| Crystal | Theory | Remark | Maximum spin magnetic moment on a single atom [Bohr magnetons] | experimental value |
|---|---|---|---|---|
| wolframite-type FeVO₄ | HISS | not the ground state | 4.144 | FeVO4 (P-1): ordered moment 4.51 μB (for Fe, the largest of three sites, along the ellipse's major axis, at 2 K, by neutron diffraction) |